DFT results

compound; space group; system; method; volume [Å³/atom]; lab value
La2Ru; Fm-3m; -; DFT-PBE; 29.2; -
Pb2PdF6; C2/m; -; DFT (r2SCAN); 16.6; -
Cs3MnCrO8; R3m; -; r2SCAN+U; 19.8; -
Cd3O(OH)4; R-3m; -; vdW-DF-cx; 10.3; -
BaLaPt2; Pmmn; -; DFT (r2SCAN); 27.5; -
ErCr4Ga4Al4; I4/mmm; -; DFT (r2SCAN); 15.9; -
KTiS2; R-3m; -; DFT-PBE; 21.1; -
DyMnSi; Pnma; -; DFT (r2SCAN); 19.0; -
PdAl; R-3; -; DFT (r2SCAN); 14.3; -
NdMgSnSb; P4/nmm; -; r2SCAN+rVV10; 26.5; -
CsInS2; C2/c; -; r2SCAN+rVV10; 33.4; -
Tl2Mo9S11; R-3c; -; DFT (r2SCAN); 20.5; Tl2Mo9S11 (R-3): volume 20.09 Å³/atom (diffraction)
V10Au2Al6C5; R-3m; -; DFT (r2SCAN); 12.4; -
ScZr2W6; P-3m1; -; DFT-PBE; 18.6; -
TiTaSe4; Cm; -; r2SCAN+rVV10; 22.4; -
AuInCl6; C2; non-spin-polarized; r2SCAN+rVV10; 26.8; -
CsAu2Sn; Cmcm; -; DFT (r2SCAN); 35.8; -
RhTeCl; P-3m1; -; r2SCAN+rVV10; 23.3; -
LiSiS; P-3m1; -; DFT (r2SCAN); 18.7; -
titanic sulfate (Ti(SO4)2); P-3; -; r2SCAN+D4; 12.3; -
rhombohedral gadolinium oxyfluoride; -; -; DFT (r2SCAN); 13.8; -
cubic BaF2; Fm-3m; -; r2SCAN+rVV10; 19.5; volume 19.86 Å³/atom (diffraction)
BaAu2Te2; P-3m1; -; r2SCAN+rVV10; 30.6; -
BaIr3Al3; P4/nmm; non-spin-polarized; DFT (r2SCAN); 18.7; -